B2 RuTi, under uniaxial strain of -4.5% in the [111] direction, other dimensions fixed by r2SCAN -> lowest ω_opt(Γ) (< 0 if imaginary) 242.5 cm-1
Cd2SbAsS4Br2 [Cm] by HSE06 (remark: doubtful: it includes the strain energy of another functional's geometry) -> mixing enthalpy with respect to C2/m CdAsS2Br and C2/m CdSbS2Br 3.132 meV per atom
Al2GaN3 [Imm2] by DD-r2SCANH -> computed energy band gap 5.29 eV [experiment: Al2GaN3 (alloy, P63mc): band gap 4.87 eV (film, optical transmittance and reflectance)]
MoSi2-type Au2Al by HSE06 -> lowest ω_opt(Γ) (< 0 if imaginary) 87.05 cm-1
Sn2ZrTiAs2 [P4mm], at the lattice parameters of TiZrSn2Sb2 by PET-MAD-S 1.6 (machine-learned potential) (remark: without LO-TO splitting) -> top zone-centre optical mode 197 cm-1
Mg2SrP2O8 [R-3] by SevenNet-0 (machine-learned potential) -> elastic stiffness coefficient c44 37.64 GPa, Poisson's ratio from the Hill-averaged bulk and shear moduli 0.228, polycrystalline P-wave velocity 5.955 km s⁻¹, speed of sound (shear waves, polycrystal) 3.534 km s⁻¹, ΘD (elastic) 511.5 K
Ga4Te2SeS [R3m] by r2SCAN+rVV10 -> cell volume per atom 26.6 Å³/atom
Sn2O3 [R-3] by PBEsol -> calculated density 5.533 g/cm^3, mean nearest-neighbour distance 2.090 Å, lattice parameter a 5.354 Å, c 20.71 Å, average bond length from Sn to its 3 closest atoms 2.114 Å